Calculated properties

* AlB2-type scandium diboride: PBEsol, quasi-harmonic to first order average linear thermal expansion coefficient at room temperature (PBEsol) 5.9 10⁻⁶/K, average α$_L$ (PBEsol, 300–1000 K) 7.9 10⁻⁶/K, GGA-PBEsol mean Grüneisen coefficient at room temperature 1.25 [measured: linear thermal expansion coefficient = 7.1 10⁻⁶/K (293 to 873 K, average over directions)]
* KCaBi in P4/nmm, no. 129: r²SCAN, of the electrons alone, at long wavelengths n$_{max}$ − n$_{min}$ 0.218, refractive index 2.480
* NO$_2$Br in Pmmn, no. 59: DFT-HSE06 calculated band gap E$_g$ 3.46 eV
* BiCdO2Br in Cmcm: DFT-HSE06 net magnetization 0.00 μB/atom
* hurlbutite (CaBe$_2$(PO$_4$)$_2$): DFT-r2SCAN net magnetization 0.00 μB/atom
* magnesium scandium sulfide in Imma, no. 74: DFT-HSE06 calculated band gap E$_g$ 2.00 eV [measured: MgSc2S4 (Fd-3m): band gap = 3.0 eV (powder, 300 K, optical)]
* Pd$_2$Sb$_2$S$_5$ in P-3m1, no. 164: DFT-r2SCAN spectral width of the hyperbolic region 0.00 eV, C* 4, lightness in CIE L*a*b* colour space 74, a* value -4, CIE b* -1, lowest of the three principal plasma energies 0.86 eV
* AcPdGe$_2$Si in I4mm, no. 107: DFT-r2SCAN electron-phonon resistivity at 300 K 15.7 μΩ-cm
* ThAuSn in P63/mmc: DFT-r2SCAN calculated band gap E$_g$ 0.00 eV
* monoclinic germanium monoarsenide in C2/m, no. 12: r²SCAN+rVV10 average volume per atom 23.6 Å³ per atom
* CuSi$_2$P$_3$ in Imm2, no. 44: DFT-HSE06 calculated band gap E$_g$ 0.29 eV
* Cs$_3$Au$_3$Sb$_2$ in R-3m, no. 166: DFT-HSE06 calculated minimum direct band gap 1.81 eV
* BaCuSi in P6$_3$/mmc, no. 194: DFT-r2SCAN average volume per atom 25.1 Å³ per atom
* Cs2SrTa2O7 in C2/c: DFT-r2SCAN E$_{form}$ -2.85 eV atom⁻¹
* Hg$_2$Mo$_2$O$_7$ in P-1, no. 2: DFT-HSE06 calculated band gap E$_g$ 3.25 eV
* SrPd$_3$Ga$_2$ in P6/mmm, no. 191: DFT-r2SCAN net magnetization 0.00 μB/atom